First-principles data

r2SCAN+U gives CoTi2O4 (No. 88) a largest local moment of 2.47 μB, a Js of 0.15 T and an energetic preference for ferromagnetism over the lowest-lying alternative ordering of -45 meV per magnetic atom.
r2SCAN meta-GGA gives GeNb2O5 (No. 2) a formation energy of -2.5 eV per atom.
r2SCAN+U gives CuFe2O4 (copper ferrite) (No. 12) a magnetization M of 0.0 Bohr magnetons per atom. As measured, CuFe2O4 (spinel, Fd-3m) has a saturation moment per atom of 0.186 μB (0 K).
r2SCAN meta-GGA gives KSbO3 (potassium metaantimonate) (No. 227) a volume of 14 Å^3/atom. In the lab, KSbO3 (R-3) shows a volume of 15.11 Å³/atom (diffraction).
r2SCAN+U predicts that CoMnAlO4 (No. 74) has a formation energy of -2.3 eV per atom.
r2SCAN meta-GGA predicts that Ba3Sc2P4 (Pnna) has a volume of 32 Å^3/atom.
r2SCAN+rVV10 predicts that Cu2Hg2SnSe5 (C2) has a formation energy of -0.3 eV per atom.
r2SCAN meta-GGA predicts that LaTaTcO6 (No. 216) has a mass density of 7.03 g/cc, an energy above the convex hull of competing phases of 118 meV per atom and an atomization energy per atom of 6.70 eV per atom.
r2SCAN+rVV10 gives MgV8O20 (No. 6) a formation energy of -2.6 eV per atom.
r2SCAN meta-GGA predicts that TcN2 (technetium dinitride) (No. 14) has a mass density of 7.86 g/cc, an energy above the convex hull of competing phases of 205 meV per atom, an atomization energy per atom of 5.18 eV per atom and a N(EF) of 0.10 per eV per atom.
r2SCAN meta-GGA predicts that ZnO (F-43m) has a volume of 12 Å^3/atom. In the lab, ZnO (P63mc) shows a volume of 11.90 Å³/atom (298 K, diffraction).
r2SCAN+rVV10 predicts that BiRuTaO7 (No. 1) (no spin) has a calculated E_gap of 0.0 eV.